DFT results

Fe3Co3S8 [R-3m], +3% biaxial strain in the (0001) plane
functional: DFT (PBE)
remark: doubtful
magnetic moment: 0.25 μB/atom

K3CoGe2O7 [C2/c, monoclinic]
functional: PBE+U
largest spin moment on one atom: 3.020 μB

sulphotsumoite (Bi3Te2S), under biaxial strain of -2.4% in the (0001) plane
functional: PBE+D3
remark: without LO-TO splitting
highest zone-center phonon: 217 cm-1

TaNbMo2Ni12 [Pmm2, orthorhombic]
functional: MACE-MPA-0 (machine-learned potential)
lowest optical phonon at the zone centre (negative if imaginary): 87.63 cm⁻¹

RuPdGe2 [Pmn21], -1.5% biaxial strain in the (100) plane
functional: r2SCAN meta-GGA
lattice constant a: 3.290 Å
lattice constant b: 5.666 Å
lattice constant c: 6.478 Å
density: 9.700 g/cm³
mean distance to the nearest neighbour: 2.462 Å
shortest distance from Pd to its first shell of neighbours: 2.443 Å

YSc6AlN8 [Pm, monoclinic]
functional: DFT-LDA
volume: 11.0 Å³/atom

lonsdaleite (C), under biaxial strain of -0.8% in the (0001) plane
functional: GW (G₀W₀@PBE)
calculated smallest direct gap: 6.778 eV
observed: unstrained C (diamond, Fd-3m): smallest direct gap = 7.35 eV

YSc2In3N6 [C2, monoclinic]
functional: DFT (PBE)
remark: doubtful: it includes the strain energy of another functional's geometry
formation energy: -0.73 eV/atom

Sn3TlN [Pm-3m, cubic]
functional: DFT (PBEsol)
density of states within about 0.2 eV of the Fermi level: 0.585 states/eV per atom

ZrSnS4, 2D slab
functional: RPBE
ionization potential: 6.60 eV

t-ZrO2, under biaxial strain of +3.6% in the (001) plane
functional: DFT (PBE)
remark: without LO-TO splitting
highest zone-center phonon: 594 cm-1
observed: unstrained ZrO2 (tetragonal, P42/nmc): highest zone-centre phonon = 648 cm⁻¹ (powder, Raman spectroscopy)

CdBi2Se4, 2D slab, cell parameters taken from PbBi2Se4
functional: HSE06+D3(BJ)
electron affinity: 4.93 eV

TaMoS3Se [P-3m1, trigonal], [11-20] axis strained uniaxially by +1.2%
functional: PBE+D3(BJ)
lattice constant a: 3.259 Å
lattice constant c: 24.31 Å
density: 6.663 g/cm³
mean distance to the nearest neighbour: 2.451 Å
shortest distance from S to its first shell of neighbours: 2.420 Å
longest distance from S to its first shell of neighbours: 2.445 Å

Ag5MnAsO6 [P-31c, trigonal]
functional: PBE+U
magnetic moment: 0.38 μB/atom

BaSrHf2O6 [P4/mmm, tetragonal]
functional: PET-OMat-S (machine-learned potential)
volume: 14.5 Å³/atom

TlGaS2, 2D slab, isotropic in-plane strain of +1%
functional: DFT (PBEsol)
energy relative to the unstrained cell: 1.287 meV/atom
mean in-plane stress, positive in tension: 0.788 N/m